{"compound": "Ca2FeCo3Si2P2", "space_group": "C2", "system": "+1.2% biaxial strain in the (001) plane", "method": "r2SCAN meta-GGA", "volume [Å³ per atom]": 15}
{"compound": "IrHf", "space_group": "Cmmm", "method": "DFT (PBEsol)", "volume [Å³ per atom]": 17}
{"compound": "Au2RaI6", "space_group": "I4/mmm", "method": "PET-MAD-S 1.6 (machine-learned potential)", "volume [Å³ per atom]": 39}
{"compound": "scandium orthovanadate (ScVO4)", "space_group": "P2/c", "system": "P = 12 GPa", "method": "r2SCAN meta-GGA", "volume [Å³ per atom]": 10, "measured": "ScVO4 (I41/amd) at ambient pressure: volume = 11.79 Å³/atom (296 K, diffraction)"}
{"compound": "AuLi2Cl", "space_group": "Fm-3m", "method": "PET-OMat-S (machine-learned potential)", "volume [Å³ per atom]": 19}
{"compound": "Zn8S6TeSe", "space_group": "Pm", "method": "MACE-MPA-0 (machine-learned potential)", "volume [Å³ per atom]": 22}
{"compound": "Au2TlBiCl6", "space_group": "R-3", "method": "r2SCAN meta-GGA", "remark": "doubtful: it relaxed to a cell whose proportions differ from the given one's by over 8%", "volume [Å³ per atom]": 31}
{"compound": "beta-gallium mononitride", "system": "uniaxial strain ∥ [111]: -3%", "method": "DFT-LDA", "volume [Å³ per atom]": 11, "measured": "unstrained GaN (P63mc): volume = 11.52 Å³/atom (diffraction)"}
{"compound": "CoCrNb", "space_group": "Imma", "method": "PET-OMat-S (machine-learned potential)", "volume [Å³ per atom]": 13}
{"compound": "Zn4Pd6TiHf", "space_group": "I4/mmm", "method": "r2SCAN+D3(BJ)", "volume [Å³ per atom]": 15}
{"compound": "Cu2LiTlBr4", "space_group": "I222", "method": "PET-OMAD-S (machine-learned potential)", "volume [Å³ per atom]": 27}
{"compound": "elemental chlorine (Cl)", "space_group": "Cmce", "system": "P = 4 GPa", "method": "optB86b-vdW", "volume [Å³ per atom]": 21, "measured": "Cl (Cmce) at ambient pressure: volume = 29.05 Å³/atom (diffraction)"}